Computed values

crystal  symmetry  system  observed  functional  remark  result
AgHf2  I4/mmm, #139  (001) in-plane biaxial strain of -1.5%  -  PBEsol  doubtful: differences from other cells or methods may come from unequal k-meshes, smearings or other settings; without LO-TO splitting  highest optical phonon frequency at Γ 159 cm-1
SnCdO3  R32, #155  (11-20) in-plane biaxial strain of -3%  -  PBE  -  mean biaxial stress (tension positive) -6.222 GPa
SnTeSe  -  2D sheet  -  r2SCAN  doubtful  E_vac − EF 5.5 eV
LaRhSi3  I4mm  -  -  PBEsol  -  formation enthalpy -0.9 eV per atom
Ag2CoSn  Pm  -  -  SevenNet-0 (machine-learned potential)  doubtful: it relaxed to a cell whose proportions differ from the given one's by over 8%  bulk modulus 71 GPa
Ga3InP3Sb  Pmm2, #25  -2.4% uniaxial strain parallel to [100]  -  r2SCAN  -  calculated bandgap 0.0 eV
cubic WO3  -  (001) in-plane biaxial strain of -1%  -  PET-OMAD-S (machine-learned potential)  -  strain energy 5.807 meV/atom; mean biaxial stress (tension positive) -6.937 GPa
Bi2O2Se  I4/mmm, #139  -  -  HSE06+D3(BJ)  -  calculated min. direct gap 2.235 eV
SiGe  Pm, #6  -2% uniaxial strain parallel to [001]  -  GFN1-xTB (tight binding)  -  mean atomic volume 23 A^3/atom
AlGa3PAs3  Amm2, #38  -  -  PBE  -  longest Al–neighbour distance in the first coordination sphere 2.458 angstrom
3C-SiC  F-43m, #216  (110) in-plane biaxial strain of +1.5%  unstrained SiC (F-43m): volume 10.35 Å³/atom (diffraction)  Vashishta (force field)  -  mean atomic volume 11 A^3/atom
TeSe11  C2, #5  (001) in-plane biaxial strain of +2.4%  -  PBE+D3(BJ)  -  mean atomic volume 26 A^3/atom
PbTeO3  P21/m, #11  -2% uniaxial strain parallel to [010]  -  r2SCAN  -  conduction-band effective mass 1.44 mₑ
Li2CSe3  P63/mcm, #193  -  -  MACE-MPA-0 (machine-learned potential)  doubtful: it relaxed to a cell whose proportions differ from the given one's by over 8%; without LO-TO splitting  highest optical phonon frequency at Γ 695 cm-1
GeSi5C5Sn  R3  +2% biaxial strain in the (0001) plane  -  PBEsol  -  calculated min. direct gap 1.867 eV
Zr2CaSrO6  Imm2, #44  -  -  PBE  -  E − E(P4/mmm) -95.91 meV/atom
GeSb2Se4  I-4m2, #119  -  -  PBEsol  -  mean atomic volume 25 A^3/atom
Pt2RhTe6  C2/m, #12  -  -  PBE  -  average distance from the Rh site to its 6 nearest neighbors 2.673 angstrom
MoWTaP3  P-6m2, #187  P-6m2 ordered phase, 0% dissimilar pairs  -  PBEsol  -  density 10.50 g/cc; average distance from each atom to its closest neighbor 2.462 angstrom; lattice parameter a 3.233 angstrom; unit cell dimension c 19.35 angstrom
rock-salt CaO  Fm-3m  +1% biaxial strain in the (001) plane  -  PBEsol+D4  -  strain energy 2.114 meV/atom; mean biaxial stress (tension positive) 2.479 GPa
TaTiGe2  Pmm2, #25  (100) in-plane biaxial strain of -1%  -  PBE  -  density of states within about 0.2 eV of the Fermi energy 0.458 states/eV per atom; ⟨vF⟩ 5.697 10⁵ m/s
Mg3Cd3Zn2S8  C2/m  at 3 GPa  -  PBE  -  lattice parameter a 24.35 angstrom; cell parameter along the b axis 3.701 angstrom; unit cell dimension c 6.419 angstrom; density 4.596 g/cc; average distance from each atom to its closest neighbor 2.585 angstrom; minimum first-shell distance around Zn 2.530 angstrom
NbV2TiO8  Cmm2, #35  +3.38% shear deformation between [001] and [100]  -  PET-OMat-S (machine-learned potential)  -  strain energy 3.440 meV/atom; shear stress τ 3.042 GPa
PdIn  Pm-3m  -2% uniaxial strain along [110]  -  LDA  -  density of states within about 0.2 eV of the Fermi energy 0.355 states/eV per atom; ⟨vF⟩ 10.23 10⁵ m/s